First-principles data

trigonal Mo$_2$SSe$_3$ (P3m1, no. 156) by PBE+D3(BJ) => density 6.702 g/cm³, mean distance to the nearest neighbour 2.485 Å, lattice constant a 3.242 Å, lattice constant c 12.54 Å, mean distance from Mo to its 6 nearest neighbours 2.495 Å
trigonal H$_2$Cd$_2$O$_2$BrCl (P3m1, no. 156), superlattice with 1/1 periodicity by DFT-PBEsol => bulk modulus 41 GPa
face-centered cubic Ag by TPSS => density of states within about 0.4 eV of the Fermi level 0.272 states/eV per atom, Drude plasma energy (mean over directions) 8.975 eV, resistivity times mean free path, ρλ (mean over directions) 8.704 10⁻¹⁶ Ω m² [experiment: plasma energy = 9.01 eV (from infrared optical properties)]
tetragonal RuIr (P4/mmm, no. 123), superlattice with 1/1 periodicity by LDA (VWN) => density of states within about 0.4 eV of the Fermi level 0.961 states/eV per atom, Drude plasma energy (mean over directions) 9.742 eV, Drude plasma energy (in the basal plane) 9.811 eV, Drude plasma energy (along c) 9.603 eV, resistivity times mean free path, ρλ (mean over directions) 3.990 10⁻¹⁶ Ω m², resistivity times mean free path, ρλ (in the basal plane) 3.911 10⁻¹⁶ Ω m²
tetragonal Si$_6$GeCSn$_4$ (P-4m2, no. 115), superlattice with 1/1 periodicity by DFT-PBEsol => volume 22.5 Å³/atom
rhombohedral Na$_2$TaNbO$_6$ (R3, no. 146) by DFT-PBE => formation energy -2.60 eV/atom
Pt$_3$Se$_4$Te$_2$, nanosheet, parallel-stacked bilayer, Se on top of Se by DFT (LDA) (remark: doubtful) => density of states within about 0.2 eV of the Fermi level 0.289 states/eV per atom
tetragonal Li$_6$O$_2$BrCl (P4/mmm, no. 123), superlattice with 2/2 periodicity by DFT-r2SCAN => density 2.656 g/cm³, mean distance to the nearest neighbour 2.099 Å, lattice constant a 3.893 Å, lattice constant c 15.60 Å, mean distance from Cl to its 12 nearest neighbours 2.732 Å, mean distance from Br to its 12 nearest neighbours 2.776 Å
trigonal Zn$_2$SeTe (P3m1, no. 156) by Stillinger-Weber (force field) => bulk modulus 78 GPa
WSeTe, nanosheet, 180°-twisted bilayer, Te-on-W stacking by DFT-r2SCAN => theoretical smallest direct gap 0.971 eV
orthorhombic Ta$_2$AsP (Imm2, no. 44) by MACE-MPA-0 (machine-learned potential) => volume 16.5 Å³/atom
TaSSe, sheet, two layers, turned 180°, Se over S by rev-vdW-DF2 => density of states within about 0.2 eV of the Fermi level 0.802 states/eV per atom, binding energy of the two layers 0.284 J/m²